DFT results

| Formula | Symmetry | Case | Functional | Result | experiment |
|---|---|---|---|---|---|
| w-BN | P63mc | at 4 GPa | PBE | volume 6 Å³ per atom | BN (F-43m) at ambient pressure: volume 5.91 Å³/atom (diffraction) |
| sodium bismuth sulfide | I4₁/amd, no. 141 | +1% biaxial strain in the (001) plane | PBEsol | volume 23 Å³ per atom | - |
| CrZr₂Hf | Pmmm, no. 47 | - | PBEsol | lattice constant a 3.298 Å; lattice constant b 4.778 Å; lattice constant c 4.877 Å; density 8.921 g/cm³; mean distance to the nearest neighbour 2.903 Å; shortest distance from Cr to its first shell of neighbours 2.903 Å | - |
| Au₂Mn | I4/mmm, no. 139 | -3% biaxial strain in the (001) plane | MACE-MPA-0 (machine-learned potential) | energy relative to the unstrained cell 11.40 meV/atom; mean in-plane stress, positive in tension -3.240 GPa | - |
| PbZrO3 | Amm2 | -0.8% biaxial strain in the (010) plane | LDA | hole mass (harmonic mean over directions) 0.524 m_e; energy relative to the unstrained cell 1.310 meV/atom; mean in-plane stress, positive in tension -1.877 GPa | - |
| spinel nickel cobalt sulfide | - | -1.2% biaxial strain in the (110) plane | PBE | calculated band gap 0.0 eV | unstrained NiCo2S4 (spinel, Fd-3m): band gap 0 eV (metallic, no gap) |
| V₂CoKO₇ | P2/c, no. 13 | - | PBE+U | net moment 0.0 μB per atom | - |
| MoWS₄ | P6̄m2, no. 187 | +2% uniaxial strain along [11-20], other dimensions held | PBE+D3(BJ) | lowest optical phonon at the zone centre (negative if imaginary) 31.40 cm⁻¹ | - |
| B1 indium nitride | - | on the lattice of HfN | optB88-vdW | shear modulus (Hill average) 143.2 GPa; Young's modulus (Hill average) 369.7 GPa; elastic constant C11 505.8 GPa; elastic constant C12 189.2 GPa; elastic constant C44 133.9 GPa | - |
| NiMo | P4/mmm | - | PBEsol | density of states within about 0.2 eV of the Fermi level 1.062 states/eV per atom; mean Fermi velocity 3.896 10⁵ m/s | - |
| rock-salt InAs | Fm-3m | - | PBE | volume 24 Å³ per atom | InAs (F-43m): volume 27.79 Å³/atom (diffraction) |
| HgCuAg₂As₂S₆ | P1, no. 1 | - | PET-OMat-S (machine-learned potential) | bulk modulus 32 GPa | - |